Simulation summary

Compound & Symmetry & Case & Method & Remark & Result & lab value \\
\hline
PbCd3Se4 & Pm & - & HSE06 hybrid DFT & - & calculated widest gap near the Fermi level 1.123 eV; calculated gap between filled and empty levels 1.123 eV & - \\
MoPt3Pd3 (0001) & P63/m & 9.0-Å-thick slab & vdW-DF3-opt2 & - & density of states within about 0.2 eV of the Fermi level 0.932 states/eV per atom & - \\
Sn3Pt2S10 & C2/m & - & SevenNet-0+D3(BJ) (machine-learned potential) & without LO-TO splitting & highest zone-center phonon frequency 315 cm-1 & - \\
WSnS2Te2 & P1 & selenium-for-sulfur substitution (Se_S) (site 1 of 4), 1/8 substitution & r2SCAN+D3(BJ) & - & density of states within about 0.4 eV of the Fermi level 0.304 states/eV per atom & - \\
Rb4IrO4 & C2/m & - & DFT (PBEsol) & doubtful: two programs disagree under PBEsol & net magnetic moment 0.3 μB/atom & - \\
HfMo3S4Te2Se2 & Cm & - & r2SCAN meta-GGA & - & density of states within about 0.4 eV of the Fermi level 0.369 states/eV per atom; energy of mixing from Hf2S2TeSe and Mo2S2TeSe in the Imm2 structure 27.26 meV/atom & - \\
bismuth sulfide bromide & P21/m & 2D form, 2L & rVV10 & - & hole mass (harmonic mean over directions) 1.529 m_e & - \\
Ba2FeNbO6 & Fm-3m & Sn substituting for Nb, 1 in 4 & DFT (PBEsol) & not the ground state; doubtful: the moment doesn't fit the electron count, so bands are partly filled on this k-mesh & net spin moment of the cell 18.81 μB; largest spin moment on one atom 3.951 μB & - \\
Ga8Te3Se5 & Pm & neutral selenium-on-tellurium antisite defect (Se_Te) (site 2 of 3), 32-atom simulation cell, with respect to the elemental phases & TM & doubtful: it includes the strain energy of another functional's geometry & formation energy -0.6 eV & - \\
HgZnSe2 (010) & Cm & 4.1-Å-thick slab & HSE06 hybrid DFT & - & calculated band gap 2.5 eV & - \\
V3SnO8 & P2 & neutral missing oxygen atom (Va_O) (site 3 of 4), 24-atom simulation cell, with respect to the elemental phases & r2SCAN meta-GGA & - & formation energy 4.1 eV & - \\
HfAuAl & P63/mmc & neutral Hf vacancy, 36-atom cell & DFT (PBEsol) & - & density of states within about 0.4 eV of the Fermi level 0.537 states/eV per atom & - \\
Ca2SnS4 & Pbam & neutral missing tin atom (v_Sn), 28-atom simulation cell, with respect to the elemental phases & DFT-LDA & doubtful: it includes the strain energy of another functional's geometry & formation energy 6.3 eV & - \\
In3GaP3Sb & Amm2 & - & mBEEF & - & hole mass (harmonic mean over directions) 0.126 m_e & - \\
CsVP2S7 & C2 & - & HSE06 hybrid DFT & - & lattice constant a 8.629 Å; lattice constant b 9.736 Å; lattice constant c 7.153 Å & a = 8.601, b = 9.518, c = 6.729 Å (single crystal, 293 K, single-crystal X-ray diffraction, on the paper's own axes) \\
La2NiAl4Ge2 (101) & I4/mmm & 8.3-Å-thick slab & HSE06 hybrid DFT & doubtful: it includes the strain energy of another functional's geometry & surface energy 1.2 J/m2 & - \\